{"formula": "KBiSe2", "sg": "R3m", "xc": "PBEsol", "mean electron effective mass [m_e]": 0.17}
{"formula": "NiAs-type barium monoxide", "case": "uniaxial [1-100] strain of -1.2%", "lab value": "unstrained BaO (Fm-3m): highest zone-centre phonon 146 cm⁻¹ (infrared TO mode)", "xc": "SG4", "remark": "without LO-TO splitting", "highest zone-center phonon frequency [cm-1]": 426}